Calculated properties

Calculations on delta-gallium monoselenide with HSE06@PBE yield a theoretical band gap of 1.52 eV. In the lab, GaSe (P63mc) shows a band gap of 2.3 eV (film, 3 layers, 77 K, scanning tunnelling spectroscopy).
Calculations on a B2 ScAg(110) slab (12.0 Å thin film) with GGA-PBEsol yield a surface energy of 1.28 J/m2.
With EAM (force field), we obtain for the (010) surface of TaW3 (space group Cmmm) (6.8 Å film) a surface energy of 2.40 J/m2.
Calculations on a (110) film of BaTe (about 10 Å thick, with Pb for the outermost Ba) with HSE06@PBE yield an ionization energy of 5.61 eV.
With PW91, we obtain for a neutral vacant Si site (Va_Si) in α-cristobalite silicon(IV) oxide (24-atom simulation cell) a net spin moment of the cell of 4 μB and a largest spin moment on one atom of 0.864 μB.
With r²SCAN, we obtain for In3AsSb2 (space group Imm2, No. 44) a theoretical band gap of 0.00 eV.
With PET-OMat-S (machine-learned potential), we obtain for In4PSb3 (space group Pmm2, No. 25) a shear modulus (Hill average) of 21.00 GPa, a Young's modulus (Hill average) of 53.67 GPa, a Poisson's ratio (Hill average) of 0.278, a Vickers hardness (empirical estimate) of 3.171 GPa, a longitudinal speed of sound in a polycrystal of 3.602 km/s and a transverse speed of sound in a polycrystal of 1.998 km/s.
Calculations on a LaBiOSe2(100) slab (space group P4/nmm, No. 129) (8.2 Å thin film) with MACE-MPA-0+D3(BJ) (machine-learned potential) yield a surface energy of 0.75 J/m2.
With PW91, we obtain for ScIn2Al3N6 (space group Cm, No. 8) a hole mass (harmonic mean over directions) of 1.109 m_e.
With PW91, we obtain for WOS (space group Cmmm, No. 65) a density of states within about 0.2 eV of the Fermi level of 0.351 states/eV per atom.
With PET-OMat-S (machine-learned potential), we obtain for a columbite titanium(IV) oxide(100) slab (9.1 Å thin film) a surface energy of 1.09 J/m2. Experimentally, TiO2 (rutile, P42/mnm) has a mean surface energy of 2.2 J/m² (anhydrous surface).
Calculations on BiSbSe2I2 (space group Pmc21) with r2SCAN+rVV10 (remark: doubtful: it includes the strain energy of another functional's geometry) yield an energy of formation of -0.55 eV/atom.
Calculations on the (101) surface of SrFe2As2 (space group I4/mmm) (7.5 Å film) with DFT-LDA (remark: doubtful) yield a density of states within about 0.2 eV of the Fermi level of 0.887 states/eV per atom.
With r²SCAN, we obtain for a ScInN2(110) slab (space group P4/mmm, No. 123) (11.4 Å thin film) a theoretical smallest direct gap of 1.006 eV.
With PET-OMat-S+D3(BJ) (machine-learned potential), we obtain for Zn2PCl (space group P3m1, No. 156) a volume of 22.1 Å³/atom.
With SevenNet-l3i5 (machine-learned potential), we obtain for layered LiRhO2 (space group R-3m) a volume of 9.9 Å³/atom.
With GGA-PBEsol, we obtain for Sn2SiGeO8 (space group Pmmm) an energy of formation of -1.88 eV/atom.
With SCAN, we obtain for a neutral Si antisite on the Ge site (Si_Ge) (site 6 of 6) in SnSi5Ge6 (space group Pm, No. 6) (supercell size: 24 atoms, reference: pure elements) a defect formation energy of 0.00 eV.
With GGA-PBEsol, we obtain for an eta-Ta2N3(001) slab (8.1 Å thin film) a work function of 4.53 eV.
With GGA-PBE, we obtain for a substitutional Sn impurity at the Al site (Sn_Al) (next to 6 Al, 2 Ta and 4 Ti) in TiTaAl2 (space group P2/m, No. 10) (1-in-18 replacement) a substitution energy of 0.28 eV.
Calculations on WMo3S8 (space group Imm2, No. 44) with PBE+D3(BJ) yield a theoretical widest gap near the Fermi level of 0.797 eV and a theoretical gap between filled and empty levels of 0.797 eV.
Calculations on the (010) surface of Ta2O5 (space group Pmmn) (13.0 Å film) with GGA-PBE yield a theoretical smallest direct gap of 2.083 eV. When bulk Ta2O5 (Amm2) is measured, the band gap is 4.0 eV (powder, diffuse reflectance).
Calculations on a ScHf5(10-10) slab (space group P-62m, No. 189) (4.8 Å thin film) with GGA-PBEsol yield a theoretical band gap of 0.00 eV.
Calculations on the (11-20) surface of AgInSSe (space group R3m) (7.7 Å film) with DFT-LDA yield an electron affinity of 4.55 eV.
Calculations on a zinc-blende boron monophosphide(110) slab (4.8 Å thin film) with DFT-LDA yield a work function of 5.99 eV.
Calculations on a MnNbC2(10-10) slab (space group P63/mmc, No. 194) (9.8 Å thin film) with GGA-PBE (remark: doubtful: it includes the strain energy of another functional's geometry) yield a surface energy of 1.74 J/m2.
Calculations on a two-dimensional (2D) nanosheet of MoSSe (space group Pm, No. 6) (number of layers: 2) with DFT-LDA (remark: doubtful) yield an ionization energy of 5.45 eV.
Calculations on a neutral vacant Ge site (Va_Ge) (site 2 of 3) in SnGe (space group P3m1, No. 156) (germanium-rich, 24 atoms/cell) with PET-OMat-S (machine-learned potential) yield a defect formation energy of 0.49 eV.
Calculations on Na3OCl (space group Pm-3m, No. 221) with GGA-PBE yield a hole mass (harmonic mean over directions) of 1.703 m_e.
With r²SCAN, we obtain for the (100) surface of RuCoGeSi (space group P21) (13.9 Å film) (remark: doubtful: it includes the strain energy of another functional's geometry) a surface energy of 2.21 J/m2.
With GGA-PBEsol, we obtain for C substituting for N (site 4 of 4) in Sn3N4 (space group P31c) (1 in 16) a substitution energy of 3.04 eV.
Calculations on a B2 TiRu(110) slab (space group Pm-3m, No. 221) (4.4 Å thin film) with r²SCAN yield a density of states within about 0.2 eV of the Fermi level of 0.730 states/eV per atom.